Computed values

Task: estimate the r²SCAN+rVV10 result for Tl4In8SnSi2Te19 in C2.
Answer: calculated band gap 0.96 eV

Q: What does HSE give for In2CuNaTe4 in I-4?
A: The calculated band gap is 1.27 eV.

Q: What does HSE give for GaCoBe2Lu2O8 in P21/c?
A: The calculated band gap is 4.43 eV.

Task: estimate the r²SCAN result for GaAgSi2AsP3 in P1.
Answer: calculated band gap 1.07 eV

Q: What does r²SCANh give for Be3P2 (beryllium phosphide) in Cmmm?
A: The calculated band gap is 1.33 eV.

Task: estimate the r²SCAN+rVV10 result for TlInO2 in R-3m.
Answer: calculated band gap 0.96 eV

Q: What does r²SCANh give for NbTiNdO6 in P21/c (remark: 4f levels left out)?
A: The calculated band gap is 4.72 eV.

Task: estimate the r²SCAN+rVV10 result for TiBaTeO6 in Pmc21.
Answer: calculated band gap 2.02 eV

Task: estimate the HSE result for Zn3Ge2Te5 in Cm.
Answer: calculated band gap 1.30 eV

Task: estimate the r²SCANh result for Bi8Zr3Ti5O28 in P1.
Answer: calculated band gap 3.81 eV

Task: estimate the DD-r²SCANH with spin-orbit coupling result for Pt3Mg2O8 in R-3m.
Answer: calculated band gap 2.66 eV

Task: estimate the HSEsol result for CaNaBr5 in Pnma.
Answer: calculated band gap 2.93 eV

Task: estimate the G0W0 with spin-orbit coupling result for ScLi2Cs3F8 in P-3m1.
Answer: calculated band gap 10.11 eV

Q: What does r²SCAN give for Mo2Sc2C3 in C2/m?
A: The calculated band gap is 0.00 eV.

Q: What does r²SCAN give for Bi28Be12Ta5 in P3m1?
A: The calculated band gap is 0.00 eV.

Task: estimate the r²SCAN result for Y6SbS6 in R-3.
Answer: calculated band gap 0.00 eV

Task: estimate the r²SCAN result for AlGaNi2 in P-6m2.
Answer: calculated band gap 0.00 eV

Q: What does HSE give for SrB2O4 (strontium metaborate) in Pbcn?
A: The calculated band gap is 6.83 eV.

Q: What does r²SCAN+rVV10 give for Ti5Sc2Ge2N10 in P2/m?
A: The calculated band gap is 0.00 eV.

In experiments on Zn3N2 (cubic anti-bixbyite, Ia-3), the optical gap is 1.31 eV (film, optical transmittance and reflectance).
Task: estimate the HSE result for Zn3N2 (zinc nitride) in R-3c.
Answer: calculated band gap 0.93 eV

Task: estimate the HSE result for V3Ta3Ti2O16 in P-1.
Answer: calculated band gap 2.39 eV

Q: What does HSE give for Bi2Ca3O8 in I41/a?
A: The calculated band gap is 2.19 eV.

Q: What does HSE give for MnLa3ON4 in I4/mcm?
A: The calculated band gap is 1.16 eV.

Task: estimate the r²SCAN result for Al2CaGe2 in Pnma.
Answer: calculated band gap 0.00 eV